At the WC level, ScPdSn in F-43m, No. 216 (fixed ScNiSn cell) shows a calculated band gap of 0.0 eV.

At the hybrid DFT (HSE06) level, CsCuC2 in P42/mmc, No. 131 ([110] axis strained uniaxially by +1.5%) shows a calculated band gap of 2.9 eV.

According to hybrid DFT (HSE06), Cs3As2Cl9 in P-3m1, No. 164 has a calculated band gap of 3.4 eV.

At the MN12-SX level, Pt2SSe in P-4m2 shows a calculated band gap of 1.7 eV.

According to HSE06+D3, Zr3S2Se4 in R3 (+2% uniaxial strain along [0001]) has a calculated band gap of 1.2 eV.

According to rSCAN, LaNi2BiC in Cmcm, No. 63 has a calculated band gap of 0.0 eV.

At the hybrid DFT (HSE06) level, Heusler ScPd2Sn ([001] axis strained uniaxially by +2%) shows a calculated band gap of 0.0 eV. In experiments on unstrained ScPd2Sn (Fm-3m), the band gap is 0 eV (a metal, no gap).

At the optB88-vdW level, AgSn2 in P63/mmc (on the lattice of AgIn2) shows a calculated band gap of 0.0 eV.

At the DFT (r2SCAN) level, Sr2ZrSnO6 in Pm, No. 6 shows a calculated band gap of 3.4 eV.

At the hybrid DFT (HSE06) level, CaMgGe in P4/nmm shows a calculated band gap of 0.5 eV.

At the r²SCAN+rVV10 level, PtRh4Ti5 in P4/mmm, No. 123 shows a calculated band gap of 0.0 eV.

At the HISS level, Y2AsBi in P4/nmm, No. 129 shows a calculated band gap of 0.0 eV.